monoclinic ordered W0.5Mo0.5Se2 [Cc] by PBE+D3(BJ) => lattice constant a 13.26 angstrom, cell length b 6.571 angstrom, lattice parameter c 5.691 angstrom, mass density 8.328 g/cm³, average nearest-neighbour interatomic distance 2.531 angstrom, lattice angle β of the conventional cell 106.6 deg
rhombohedral ordered ZnS0.5Te0.5 [R3m] by PBE => V/N 24.6 Å³/atom
rhombohedral AlGaO3 [R-3], (0001) surface, 17.7 Å film by HSE06@PBE => calculated band gap 5.60 eV [experiment: AlGaO3 (alloy, R-3c): band gap 6.45 eV (film, XPS energy-loss onset)]
PtSnSe2S2, two-dimensional (2D) nanosheet by r2SCAN => ΔE_mix vs. isostructural 2D SnPtSe4 and 2D SnPtS4 -11.12 meV per atom
monoclinic ZnSnSi2O6 [C2/c], (001) surface, 7.7 Å film by PBE0@PBE => calculated band gap 5.02 eV
monoclinic AlGaInN3 [P21], (001) surface, 14.7 Å film by HSE06@PBE => valence band maximum below the vacuum level 6.98 eV
Mg3Cd2Be3S8 [Cmm2] by PET-OMat-S (machine-learned potential) => compression modulus 65 GPa
monoclinic ordered Ge1.5Si1.5N4 [Pm], S at the N position (site 3 of 8), 1 in 16 by SevenNet-0+D3(BJ) (machine-learned potential) => energy of substitution 2.67 eV
ferroelectric LiNbO3 [R3c], (11-20) surface, 7.8 Å film by PBE => electron affinity 4.12 eV [experiment: LiNbO3 (R3c): electron affinity 1.5 eV]
trigonal PdPtTe4 [P-3m1] by PBE => N(E) within ~0.4 eV of EF 0.429 states/eV per atom
hexagonal In2CaAs2 [P63/mmc] by PBE => lattice constant a 4.218 angstrom, lattice parameter c 17.88 angstrom [experiment: a = 4.148, c = 17.726 Å (hexagonal EuIn2P2 type, single crystal, 200 K, single-crystal X-ray diffraction)]
rhombohedral ordered Li2S0.5Se0.5 [R-3m], (11-20) surface, 10.4 Å film by revTPSS => valence band maximum below the vacuum level 5.34 eV
B2 AlNi, (110) surface, 16.2 Å film by PET-OMat-S (machine-learned potential) => surface energy σ 1.57 J/m^2
zinc-blende GaP [F-43m], Sb substituting for P, 1 in 16 by HSE06@PBE => calculated largest energy gap near the Fermi level 1.983 eV, calculated E_gap (HOMO-LUMO) 1.983 eV [experiment: undoped GaP (F-43m): band gap 2.26 eV (300 K)]
InTl5I6, two-dimensional (2D) nanosheet by PBE => ΔE_mix vs. isostructural 2D InI and 2D TlI 0.432 meV per atom
Zn2PCl, two-dimensional (2D) nanosheet by PBEsol (remark: doubtful) => electron affinity 4.00 eV